Q: What does DFT (PBEsol) give for neutral Au_Sb in AuBeSb [No. 36] (24-atom supercell)?
A: The mean outward shift of the defect site's first shell of neighbours is -0.094 Å and the largest shift of a host atom is 0.354 Å.

Task: estimate the SevenNet-l3i5 (machine-learned potential) result for a (0 0 1) slab of scheelite GeO4Zr (film 5.3 angstroms in thickness).
Answer: surface energy 0.86 J/m²

Q: What does r²SCAN+D3(BJ)-ATM give for a (1 0 0) slab of HfO2 [No. 137] (film 19.7 angstroms in thickness)?
A: The calculated band gap is 4.29 eV.
Experiment gives bulk HfO2 (monoclinic, P21/c) a band gap of 5.7 eV.

Task: estimate the DFT-LDA result for Ga substituting for Si (site 1 of 5) in Ti4GeSi7 [C2] (14.3% Ga).
Answer: density of states within about 0.4 eV of the Fermi level 0.425 states/eV per atom

Task: estimate the DFT (PBEsol) result for a neutral S vacancy in Mg2STe [P3m1] (36-atom cell, from the pure elements).
Answer: formation energy 4.10 eV

Q: What does PW91 give for a (1 0 0) slab of GeO2 [No. 96] (film 10.0 angstroms in thickness)?
A: The ionization energy is 8.36 eV.

Q: What does DFT (PBE) give for Li2MgAg4Zn [R-3m]?
A: The density of states within about 0.4 eV of the Fermi level is 0.298 states/eV per atom.

Q: What does MACE-MPA-0 (machine-learned potential) give for neutral V_Cs in Cs2HgO2 [No. 139] (biaxially strained by -2% in the (001) plane, supercell of 25 atoms, pure-element chemical potentials)?
A: The formation energy is 2.11 eV.

Task: estimate the DFT (PBEsol) result for YRu2P2 [I4/mmm].
Answer: formation energy -1.12 eV per atom

Task: estimate the DFT-LDA result for P_S (site 1 of 6) in InNbS6Tl4 [No. 8] (16.7% P doping).
Answer: calculated widest gap near the Fermi level 0.300 eV and calculated gap between filled and empty levels 0.000 eV

Q: What does DFT (PBEsol) give for diamond cubic Si [Fd-3m]?
A: The volume is 20.1 Å³ per atom.
When Si (Fd-3m) is measured, the volume is 20.02 Å³/atom (diffraction).

Q: What does DFT (PBE) give for an atomically thin sheet of ordered AsSbBr2.5Cl0.5I3 (remark: doubtful)?
A: The ionization energy is 6.77 eV.

Q: What does PBEsol+U give for an atomically thin sheet of ordered W0.5Mo0.5O2?
A: The electron affinity is 5.53 eV.

Task: estimate the hybrid DFT (HSE06) result for a (1 1 0) slab of cubic InN (film 14.1 angstroms in thickness).
Answer: calculated band gap 0.91 eV
Experimentally, bulk InN (zincblende, F-43m) has a band gap of 0.61 eV (direct).

Task: estimate the DFT (PBE) result for an atomically thin sheet of HfS3SeSn.
Answer: energy of mixing from HfSnS4 and HfSnSe4 as such sheets -6.840 meV/atom

Q: What does DFT (PBE) give for a (001) surface slab of AlAs (thickness ≈ 8 Å, Ga substituted for the outermost Al)?
A: The mean distance to the nearest neighbour is 2.639 Å, the height between the outermost atoms is 5.431 Å and the distance from a replaced site to the nearest atom of the rest of the film is 2.624 Å.

Task: estimate the RPBE result for O8TiV3 [No. 12].
Answer: density of states within about 0.4 eV of the Fermi level 0.485 states/eV per atom, spin polarisation near the Fermi level 89.26 % and largest spin moment on one atom 1.009 μB

Task: estimate the DFT (r2SCAN) result for KS2Y [No. 166].
Answer: volume 25.9 Å³ per atom
In the lab, KS2Y (R-3m) shows a volume of 25.54 Å³/atom (293 K, diffraction).

Task: estimate the DFT (r2SCAN) result for Sn substituting for As in Th4AsP3 [Im-3m] (1 in 4).
Answer: lattice constant a 7.197 Å, mean distance from the doped site to its 8 nearest neighbours 3.178 Å and change in volume per atom 1.490 %

Q: What does DFT (PBEsol) give for As4Hf5Mn [No. 12]?
A: The volume is 18.1 Å³ per atom.

Task: estimate the DFT-LDA result for a (1 0 0) slab of NbO5Ta [No. 31] (film 7.6 angstroms in thickness).
Answer: ionization energy 6.76 eV

Q: What does DFT (PBEsol) give for a (001) surface slab of Pb (thickness ≈ 7 Å, Sb substituted for the outermost Pb)?
A: The work function is 4.79 eV.

Task: estimate the DFT (PBEsol) result for a (1 1 0) slab of ordered Sc0.5In0.25Ga0.25N [No. 123] (film 6.7 angstroms in thickness).
Answer: mean distance to the nearest neighbour 2.137 Å, distance between the film's outermost nuclei 4.696 Å and shortest distance between two atoms 2.016 Å

Task: estimate the DFT (PBE) result for GeN4Sn2 [No. 160].
Answer: density 6.927 g/cm³, mean distance to the nearest neighbour 2.038 Å, lattice constant a 6.295 Å, lattice constant c 15.34 Å and mean distance from Sn to its 4 nearest neighbours 2.148 Å